PBE+rVV10L gives ZrPtS2Se2 (C2/m) (+1% biaxial strain in the (100) plane) a calculated band gap of 0.00 eV.
DFT (PBE) gives Cu2NiTi3S8 (R-3m) (+1.6% biaxial strain in the (0001) plane) a lattice strain Δd/d0 of the (0001) planes of -1.301 %.
DFT (PBE) gives La2NiSnO6 (P21/c) (+0.5% biaxial strain in the (001) plane) a largest local spin magnetic moment μ_spin of 1.551 μ_B, a strain energy of 0.422 meV per atom and a ⟨σ∥⟩ (tension positive) of 1.049 GPa.
LAK predicts that ZnMgSe2 (R-3m) has a cell volume per atom of 20.2 Å³/atom.
DFT (PBEsol) predicts that a two-dimensional (2D) nanosheet of molybdenum disulphide has an ionization potential (IP) of 5.96 eV.
PET-OMAD-S (machine-learned potential) gives AlInCdO4 (R3m) (-2% uniaxial deformation along [0001]) a cell volume per atom of 12.2 Å³/atom.
r2SCAN meta-GGA gives wurtzite aluminum antimonide (initial space group Cmc21) a cell volume per atom of 29.5 Å³/atom. When AlSb (F-43m) is measured, the volume is 28.86 Å³/atom (diffraction).
LAK gives GeSi7 (R3m) (+3% uniaxial deformation along [0001]) a reciprocal of the direction-averaged inverse hole effective mass of 0.224 m₀.